GAM predicts that VN (space group I41md) has a bulk modulus K of 311 GPa. Experimentally, VN (Fm-3m) has a bulk modulus of 267.7 GPa (film, from elastic constants measured by line-focus acoustic microscopy).

r2SCAN predicts that RhNiCs2S4 (space group P2/c) ([010] axis strained uniaxially by -1%) has a total magnetic moment per atom of 0.1 μB/atom.

r2SCAN gives PbSO3 (space group P21/m) a volume of 15 A^3/atom. Experiment gives it a volume of 14.77 Å³/atom (diffraction).

r2SCAN predicts that Cr4V3 (space group R-3) ([0001] axis strained uniaxially by +1%) has an a of 10.74 angstrom, a cell length c of 5.045 angstrom, a density ρ of 7.133 g cm⁻³, a mean nearest-neighbor separation of 2.473 angstrom, a minimum first-shell distance around Cr of 2.468 angstrom and a longest center-to-vertex distance in the Cr coordination polyhedron of 2.528 angstrom.